DFT results

Within r2SCAN meta-GGA, the (10-11) surface plane of MAX-phase V2GaN is found to have a surface energy γ of 1.86 J m-2. BaSrGdBiO6 in P-1 was studied in r2SCAN+rVV10 (remark: the magnetic order is undecided), where its largest atom-resolved magnetic moment equals 6.83 Bohr magnetons, its net magnetization equals 0.00 T and its lowest energy among non-FM spin configurations, referenced to FM equals 0.0 meV per magnetic atom. Within DD-r2SCANH with spin-orbit coupling, LaTaO4 in Cmc21 is found to have a DD-r2SCANH minimum direct gap minus fundamental gap of 0.07 eV. pyrite-type PtP2 in Pa-3 was studied in a search for surface states (r2SCAN), where its calculated intrusion of empty surface bands into the bulk gap equals 0.77 eV, its calculated extension of filled surface states into the gap from the valence band edge equals 0.36 eV and its calculated portion of the bandgap spanned by surface states equals 1.14 eV. Within RPBE, the (112) surface of BaCo2P2 in I4/mmm (remark: on (112), nearest to Ba and Co) is found to have a RPBE energy barrier for dissociative chemisorption of H2(g) of 0.33 eV and a DFT-RPBE transition state energy for dissociative chemisorption of H2 of 0.33 eV. Within r2SCAN+rVV10, CeBi3S6 in P21/m (remark: the magnetic order is undecided) is found to have a largest atom-resolved magnetic moment of 0.98 Bohr magnetons and a net magnetization of 0.00 T. Within r2SCAN meta-GGA, the (010) surface plane of LiAlSe2 in Pna21 is found to have a VBM depth below vacuum of 6.44 eV. Within r2SCAN+rVV10, Th2Au in I4/mcm is found to have a volume of 27.5 Å3/atom. When Th2Au (I4/mcm) is measured, the volume is 27.79 Å³/atom (diffraction). Within r2SCAN meta-GGA, the (01-12) surface of Pt9Ag17Hg in R3m is found to have a surface energy γ of 1.28 J m-2. CuMgP2O7 in P-1 was studied in r2SCAN+U+rVV10, where its volume equals 10.8 Å3/atom. Within the study of doping limits (r2SCAN+rVV10, against HSE06's band edges), RhSbTe in P213 is found to have an n-type pinning energy below the CBM of -0.43 eV and a p-type Fermi-level pinning energy above the valence-band maximum of 0.16 eV. TaMo2O6 in P42/mnm was studied in HSE06 hybrid DFT, where its formation energy from the elements equals -2.23 eV/atom. Within r2SCAN+rVV10, ordered Mg0.2Hg0.8Te in I-4m2 is found to have a bulk modulus K of 42 GPa. Sb3AsTe3 in R-3m was studied in r2SCAN+D4, where its mass density equals 6.35 g/cm³, its energy above the convex hull of competing phases equals 23 meV/atom and its density of states at the Fermi level equals 0.04 per eV per atom. Within r2SCAN meta-GGA, Hf16Mo16C31F in R3m (spin-unpolarized) is found to have a formation energy from the elements of -0.55 eV/atom. Rh on Ge's site in Ba5Ge2N6 in C2/c was studied in r2SCAN, against HSE06's band edges, where its donor CTL below the CB minimum equals 0.83 eV, its energy of the defect's acceptor level (E_VBM = 0) equals 1.65 eV and its deepest defect level measured from the nearest band edge equals 0.91 eV.